DFT results

[PBEsol] AuNb3 (P4/mmm, No. 123): atomic volume = 17.4 Å³ per atom; vs measured: AuNb3 (Pm-3n): volume = 17.56 Å³/atom (diffraction)